First-principles data

Formula  Symmetry  System  Theory  Remark  Result  expt.
monoclinic SnGeBi4Te8  C2/m, No. 12  -  r²SCAN+rVV10  -  electron effective mass 0.14 m_e  -
tetragonal Mg2SnSiP4  I-4, No. 82  -  GLLB-SC  -  hole mass (harmonic mean over directions) 0.413 m_e  -
monoclinic HfO2  -  (001) surface, thickness t = 13.1 Å  DFT-PBE  -  ionization potential 7.0 eV  -
L10 NiFe  P4/mmm  -  DFT-PBEsol  -  density of states within about 0.2 eV of the Fermi level 0.621 states/eV per atom; mean Fermi velocity 4.495 10⁵ m/s; spin polarisation near the Fermi level -34.96 %; largest spin moment on one atom 2.562 μB  NiFe (alloy, Fm-3m): ordered moment 2.6 μB (for Fe, neutron diffuse scattering)
orthorhombic CdZnSnO4  Imma, No. 74  -  DFT-r2SCAN  doubtful: it includes the strain energy of another functional's geometry  formation energy -1.6 eV/atom  -
tetragonal Rb2CdCl4  I4/mmm, No. 139  -  DFT-PBE  -  formation energy -1.7 eV/atom  -
tetragonal SrCaScVO6  I-4, No. 82  -  LAK  -  computed band gap 1.9 eV  -
rhombohedral YBiGa2O6  R3, No. 146  neutral Ga vacancy (site 1 of 2), relative to the pure elements, supercell of 30 atoms  MACE-MPA-0 (machine-learned potential)  -  formation energy 5.5 eV  -
AlInB6N8  Cm  -  DFT-PBEsol  -  formation energy -0.8 eV/atom  -
tetragonal scheelite BiVO4  -  (001) surface, thickness t = 5.8 Å  PET-OMat-S (machine-learned potential)  -  surface energy 0.3 J/m2  -
tetragonal K2PtH4  I4/mmm, No. 139  (100) surface, thickness t = 14.2 Å  PBE0@PBE  -  computed smallest direct gap 4.541 eV  -
tetragonal LaIrGe3  I4mm, No. 107  (100) surface, thickness t = 6.6 Å  DFT-PBEsol  -  surface energy 1.2 J/m2  -
monoclinic Cd4Zn4Se3Te5  Pm, No. 6  -  PET-OMat-S (machine-learned potential)  -  formation energy -0.5 eV/atom  -
rhombohedral MnBi2Se2Te2  R3m, No. 160  2D form, number of layers: 2  vdW-DF  -  largest spin moment on one atom 4.485 μB  -
cubic AlN  Fm-3m, No. 225  (110) surface, thickness t = 4.3 Å  SCAN  -  work function 4.5 eV  AlN (P63mc): work function 4.7 eV
In2GaSe3  P1  -  DFT (LDA)  doubtful: it includes the strain energy of another functional's geometry  formation energy -0.5 eV/atom  -